Computed values

Crystal & Symmetry & Case & expt. & Method & Mean atomic volume [Å³/atom] \\
\hline
PdCo$_3$ & R-3m, no. 166 & - & - & PET-OMat-S (machine-learned potential) & 12.2 \\
cuprite cuprous oxide & - & +4.5% equibiaxial strain in (001) & unstrained Cu2O (Pn-3m): volume = 12.96 Å³/atom (diffraction) & rigid-ion Morse (force field) & 12.7 \\
Ba$_2$ZrTiO$_6$ & P4/mmm, no. 123 & -2% [110] uniaxial strain & - & rigid-ion Morse (force field) & 13.7 \\
InAl$_2$BN$_4$ & Cm, no. 8 & - & - & PBEsol & 10.3 \\